Computed values

r²SCAN gives tetragonal ScV₄Mn₅ (P4/mmm) a V/N of 14.6 Å3/atom.
r²SCAN gives orthorhombic BiCd₂O₂(AsO₄) (Cmc2₁) a V/N of 14.2 Å3/atom.
r²SCAN predicts that TlMg(SO4)2 (R-3) has a V/N of 12.1 Å3/atom.
r2SCAN+rVV10 predicts that tetragonal CuZnMnSnSe₄ (I4̄) has a V/N of 24.6 Å3/atom.
r²SCAN predicts that monoclinic Sr₄Au₅Ge₂ (P2/m) has a V/N of 25.8 Å3/atom.
r²SCAN predicts that orthorhombic Pd₃Pt₃B₂ (Cmcm) has a V/N of 13.4 Å3/atom.
Experimentally, Ti6O (P-31m) has a volume of 15.43 Å³/atom (diffraction). r²SCAN gives orthorhombic Ti₆O (Cmmm) a V/N of 14.9 Å3/atom.
r²SCAN gives Cs3ScF6 (P21/c) a V/N of 22.1 Å3/atom.